As2Se3 (space group P21/c) was studied in r²SCAN (remark: doubtful: the k-points may have missed a band edge, or a crossing of bands), where its calculated min. direct gap equals 1.371 eV. When As2Se3 (phase not stated) is measured, the smallest direct gap is 2.2 eV (single crystal, optical absorption and photoconduction).
Sn<sub>2</sub>Ge<sub>6</sub>S<sub>3</sub>Se<sub>5</sub> (space group Pm, monoclinic) was studied in LDA, where its calculated min. direct gap equals 0.524 eV.
Within HSE06@PBE, rutile ZnF2 (space group P42/mnm) is found to have a calculated min. direct gap of 6.093 eV. As measured, ZnF2 (P42/mnm) has a band gap of 7.0 eV.
The (11-20) surface of GaAl2Sb3 (space group P3m1) (8.8 Å film) was studied in GGA-PBE, where its calculated min. direct gap equals 1.149 eV.
Within r2SCAN+D3(BJ)-ATM, Hf<sub>2</sub>ZrSe<sub>6</sub> (space group C2/m, monoclinic) is found to have a calculated min. direct gap of 0.619 eV.
1T-hafnium(IV) sulfide (space group P-3m1, trigonal) was studied in HSE06@PBE, where its calculated min. direct gap equals 2.806 eV.
Within GGA-PBE, zinc-blende copper monochloride (space group F-43m, cubic) is found to have a calculated min. direct gap of 0.516 eV. In experiments on CuCl (F-43m), the band gap is 3.4 eV.
Within GGA-PBE, the (010) surface plane of In<sub>3</sub>Al<sub>2</sub>P<sub>4</sub>Sb (space group Cm, monoclinic) (6.2 Å film) is found to have a calculated min. direct gap of 0.753 eV.
Within HSE06@PBE, rhombohedral germanium(II) selenide is found to have a calculated min. direct gap of 0.379 eV. Experimentally, GeSe (Pnma) has a smallest direct gap of 1.15 eV (single crystal, room-temperature absorption).
Within GGA-PBEsol, the (100) surface plane of ordered Cd<sub>0.2</sub>Zn<sub>0.8</sub>Se (space group I-4m2, tetragonal) (6.1 Å film) is found to have a calculated min. direct gap of 1.658 eV. Experimentally, Cd0.2Zn0.8Se (alloy, zincblende, F-43m) has a band gap of 2.37 eV (film, 300 K, spectroscopic ellipsometry).
The (11-20) surface of InAlPSb (space group P3m1) (8.5 Å film) was studied in PBE+D3(BJ), where its calculated min. direct gap equals 1.293 eV.
Within GGA-PBE, the (110) surface plane of ordered PbS<sub>0.5</sub>Se<sub>0.5</sub> (space group P4/mmm, tetragonal) (6.0 Å film) is found to have a calculated min. direct gap of 1.328 eV. As measured, bulk PbS0.5Se0.5 (alloy, Fm-3m) has a band gap of 0.33 eV (300 K).